DFT results

| compound | symmetry | system | theory | remark | result | lab value |
|---|---|---|---|---|---|---|
| trigonal ordered Ta0.5Nb0.5P | #156 | - | LDA | - | formation energy -0.15 eV per atom | - |
| vacancy-ordered double perovskite cesium tin(IV) chloride | - | +0.8% [001] uniaxial strain | GGA-PBEsol | - | volume 30.9 Å^3/atom | unstrained Cs2SnCl6 (Fm-3m): volume = 30.78 Å³/atom (diffraction) |
| orthorhombic AlCoCu2 | #71 | (001) plane strained biaxially by +1.5% | GGA-PBEsol | - | D(E) averaged from about 0.2 eV below to about 0.2 eV above EF 0.690 states/eV per atom; Fermi velocity averaged over the Fermi surface 3.381 10⁵ m/s; strain energy per atom 5.542 meV/atom; average in-plane normal stress (+ tensile, − compressive) 5.137 GPa | - |
| BaCaMg2Zn2 | Amm2 | +2% biaxial strain in the (100) plane | GGA-PBE | - | D(E) averaged from about 0.4 eV below to about 0.4 eV above EF 0.661 states/eV per atom; average in-plane normal stress (+ tensile, − compressive) 0.867 GPa | - |
| cubic CuNi | #221 | - | LAK | doubtful | D(E) averaged from about 0.2 eV below to about 0.2 eV above EF 0.838 states/eV per atom; spin polarization around the Fermi energy -68.51 % | - |
| CoAgAl | I4mm | - | MS2 | - | volume 13.5 Å^3/atom | - |
| rhombohedral Al2CoTi | #160 | - | PET-OMat-S (machine-learned potential) | - | formation energy -0.14 eV per atom | - |
| cubic AgI6K2Lu | #225 | - | GGA-PBE | doubtful: it includes the strain energy of another functional's geometry | formation energy -1.23 eV per atom | - |
| monoclinic MoNbSi8W2 | #10 | - | PET-MAD-S 1.6 (machine-learned potential) | - | G_VRH 168.8 GPa; VRH Young's modulus 388.8 GPa | - |
| orthorhombic AlAsBSb | #25 | - | GGA-PBEsol | - | formation energy 0.19 eV per atom | - |
| monoclinic Cr2CuO10Se2 | #12 | - | PBE+U | - | volume 15.6 Å^3/atom | - |
| monoclinic Co3RuSi8 | #12 | - | PET-OMat-S (machine-learned potential) | - | volume 13.6 Å^3/atom | - |
| Ga4TeSe2S | R3m | -2.4% biaxial strain in the (0001) plane | PBE+D3(BJ) | - | calculated minimum direct energy gap 0.505 eV | - |
| TaPBr | P-6m2 | - | LDA | doubtful | D(E) averaged from about 0.2 eV below to about 0.2 eV above EF 0.297 states/eV per atom | - |
| trigonal As2S6TiTl2 | #147 | - | GGA-PBE | - | C13 12.83 GPa; C33 27.44 GPa; C44 9.15 GPa; ν (Hill average) 0.277; polycrystalline longitudinal elastic wave velocity vl 3.094 km/s; transverse acoustic velocity vT in polycrystalline form 1.719 km/s | - |
| tetragonal YTaO4 (yttrium tantalate) | #115 | - | GGA-PBEsol | - | volume 11.2 Å^3/atom | YTaO4 (P2/c): volume = 12.22 Å³/atom (diffraction) |
| Ba2AlTaO6 | P4/mmm | - | PBE0 | - | calculated electronic band gap 2.95 eV | - |
| hexagonal FeNiRh2 | #187 | - | PET-OMat-S (machine-learned potential) | - | volume 12.5 Å^3/atom | - |
| orthorhombic CHf2N2V | #44 | (010) plane strained biaxially by -1.5% | rSCAN | not the ground state; doubtful | D(E) averaged from about 0.2 eV below to about 0.2 eV above EF 0.478 states/eV per atom | - |
| rhombohedral B2MgO6Ti | #148 | - | GGA-PBE | doubtful | electron effective mass 4.31 m_e | - |
| BiSbSe3 | - | sheet, +4.8% biaxial strain in its plane | GGA-PBE | - | electron affinity 5.65 eV | - |
| Ga2Se3 | R-3c | at 2 GPa | SevenNet-0 (machine-learned potential) | - | volume 22.1 Å^3/atom | Ga2Se3 (Cc) at ambient pressure: volume = 24.56 Å³/atom (diffraction) |
| alpha-NaO2V | - | (001) plane strained biaxially by +1.5% | SevenNet-l3i5+D3(BJ) (machine-learned potential) | not the ground state; without LO-TO splitting | highest-frequency Γ mode without LO–TO splitting 507 cm-1 | - |
| monoclinic MoSi6TaZr | #3 | - | GGA-PBEsol | - | volume 14.5 Å^3/atom | - |